According to PBE+D3(BJ), As$_{\mathrm{Se}}$ in NbWS$_{2}$Se$_{2}$ in P$\bar{6}$m2 (25% As-doped) has a DOS within ~0.4 eV of E$_{F}$ of 0.405 states/eV per atom.
At the PET-MAD-S 1.6 (machine-learned potential) level, AlGa$_{2}$InSb$_{4}$ in Ima2 shows a compression modulus of 47 GPa.
At the PET-MAD-S 1.6 (machine-learned potential) level, ordered AlSb$_{0.4}$As$_{0.6}$ in Cm shows a shear modulus (VRH average) of 34.56 GPa, an E$_{Hill}$ of 86.83 GPa, a maximum zone-centre vibrational frequency of the computational cell of 358.3 cm-1, a Hill-averaged Poisson ratio of 0.256, an empirically estimated Vickers hardness of 5.219 GPa and an isotropic aggregate V$_{P}$ of 5.171 km/s.
According to vdW-DF2, Sr2LaTaAs4 in C2/m has a DOS within ~0.2 eV of E$_{F}$ of 0.186 states/eV per atom.
At the rev-vdW-DF2 level, Al$_{3}$CuNi in P$\bar{3}$m1 shows a DOS within ~0.4 eV of E$_{F}$ of 0.198 states/eV per atom.
According to PBE+D3(BJ), a two-dimensional crystal of ZnCd$_{2}$Cl$_{6}$ in C2/m (2 ML) has a cleaving energy of 0.20 J m-2.
According to PET-OMat-S (machine-learned potential), Li$_{\mathrm{i}}^{×}$ in InSc$_{2}$N$_{3}$ in P$\bar{3}$m1 (pure-element reservoirs, 48-atom supercell) has a formation energy E$_{f}$ of 2.27 eV.
At the r2SCAN level, rock-salt ScP in Fm-3m shows a maximum zone-centre vibrational frequency of the computational cell of 322.4 cm-1.
At the LDA level, bixbyite La$_{2}$O$_{3}$ (remark: doubtful: it includes the strain energy of another functional's geometry) shows an E$_{f}$ of -3.62 eV atom⁻¹. In the lab, La2O3 (hexagonal, P-3m1) shows a formation enthalpy of -428.7 kcal/mol (298.15 K).
At the PBE level, a (110)-oriented face-centered cubic Ni surface (4.9 Å thick film) (remark: doubtful: it includes the strain energy of another functional's geometry) shows a γ$_{surf}$ of 2.70 J m-2. Experimentally, Ni (Fm-3m) has a mean surface energy of 1.86 J/m² (in ultra high vacuum or helium).
At the LDA level, a (100)-oriented B27 TiSi surface (9.8 Å thick film) shows a calculated band gap of 0.00 eV. In experiments on bulk TiSi (Pnma), the band gap is 0 eV (metallic, no gap).
At the PBEsol level, a (100)-oriented CuBiSeO surface in P4/nmm (7.9 Å thick film) (remark: doubtful: it includes the strain energy of another functional's geometry) shows a γ$_{surf}$ of 0.48 J m-2.
According to PBEsol, Si$_{\mathrm{B}}$ (site 2 of 8) in B$_{12}$GeC$_{2}$ in Cm (site fraction 1/24) has a calculated maximum bandgap in the neighbourhood of the Fermi energy of 1.192 eV and a calculated HOMO-LUMO energy gap ΔE$_{HL}$ of 0.000 eV.
At the PBE level, V$_{\mathrm{Si}}^{×}$ in ordered Pt$_{2}$Ge$_{0.5}$Si$_{0.5}$ in C2/m (pure-element reservoirs, 24-atom supercell) shows a formation energy E$_{f}$ of 3.05 eV.
At the vdW-DF-cx level, a (001)-oriented Si-I surface (film thickness: 10.9 Å, termination: H) shows an E$_{vac}$ − E$_{CBM}$ of 3.88 eV.
At the HSE06 level, Al$_{2}$GaInPAs$_{3}$ in Amm2 shows a calculated band gap of 1.34 eV.
According to vdW-DF2, Al$_{2}$CoRh in P4/mmm has a DOS within ~0.4 eV of E$_{F}$ of 0.356 states/eV per atom, a spin polarization around the Fermi energy of 15.48 % and a highest spin moment of any atom of 0.281 μB.
At the r2SCAN level, a (010)-oriented VHfO$_{4}$ surface in Cmmm (9.9 Å thick film) shows a DOS within ~0.2 eV of E$_{F}$ of 0.212 states/eV per atom, a spin polarization around the Fermi energy of 100 % and a highest spin moment of any atom of 1.011 μB.
At the PET-OMAD-S (machine-learned potential) level, a (110)-oriented ordered Hf$_{0.25}$Ti$_{0.75}$N surface in P4/mmm (6.5 Å thick film) shows a γ$_{surf}$ of 1.32 J m-2.
At the PBEsol level, Li2PdGa in F-43m shows a calculated band gap of 0.00 eV.
According to PBE, a (0001)-oriented 4H-Ge surface (film thickness: 13.3 Å, termination: H) has a γ (relative to bulk and molecular H$_{2}$) of 0.278 J m-2.
At the PBE level, a (11$\bar{2}$0)-oriented NiMnSeTe surface in P3m1 (5.8 Å thick film) (remark: doubtful) shows a DOS within ~0.2 eV of E$_{F}$ of 0.555 states/eV per atom and a spin polarization around the Fermi energy of 24.83 %.
At the PBEsol level, Ba$_{\mathrm{Sr}}$ (10-fold site) in Sr$_{4}$As$_{2}$O in I4/mmm (site fraction 1/20) shows an a-axis lattice constant of 4.806 angstrom, a lattice parameter c of 16.33 angstrom, a mean distance between the dopant and its 2 nearest neighbours of 3.129 angstrom and a relative change in volume per atom of 0.868 %.
According to SevenNet-0+D3(BJ) (machine-learned potential), rock-salt SrO in Fm$\bar{3}$m has an E$_{f}$ of -2.90 eV atom⁻¹. As measured, it has a formation enthalpy of -592 kJ/mol (298 K, Kubaschewski thermochemical tables).
According to PBE, FeIn2S4 in I41/amd has a DOS within ~0.4 eV of E$_{F}$ of 0.373 states/eV per atom, a spin polarization around the Fermi energy of -96.84 % and a highest spin moment of any atom of 3.258 μB.
According to PBEsol, pyrochlore In$_{2}$Ge$_{2}$O$_{7}$ has an a-axis lattice constant of 9.766 angstrom.
At the PBE level, a (001)-oriented rutile VO$_{2}$ surface (4.3 Å thick film) shows a DOS within ~0.2 eV of E$_{F}$ of 0.348 states/eV per atom, a spin polarization around the Fermi energy of 98.86 % and a highest spin moment of any atom of 0.644 μB.
At the PBE level, a (010) thin film of InScYN$_{3}$ (roughly 7 angstroms thick, using the ordered phase's crystallographic axes, outermost yttrium atoms replaced by bismuth) shows an E$_{vac}$ − E$_{CBM}$ of 3.04 eV.
According to PBE, WSiC$_{2}$ in P6$_{3}$mc has a DOS within ~0.4 eV of E$_{F}$ of 0.451 states/eV per atom.
According to SevenNet-l3i5 (machine-learned potential), AlGaInScO$_{6}$ in R3 has a Debye temperature (elastic) of 587.5 K.
According to PBE, Sn$_{3}$Ge$_{2}$Si in P3m1 (remark: doubtful) has a DOS within ~0.4 eV of E$_{F}$ of 0.068 states/eV per atom.
According to LDA, Cd$_{\mathrm{Zn}}$ in SnZnLi$_{2}$Se$_{4}$ in I$\bar{4}$ (site fraction 1/4) has a calculated maximum bandgap in the neighbourhood of the Fermi energy of 1.325 eV and a calculated HOMO-LUMO energy gap ΔE$_{HL}$ of 1.325 eV. In experiments on undoped SnZnLi2Se4 (monoclinic, Pc), the band gap is 2.0 eV.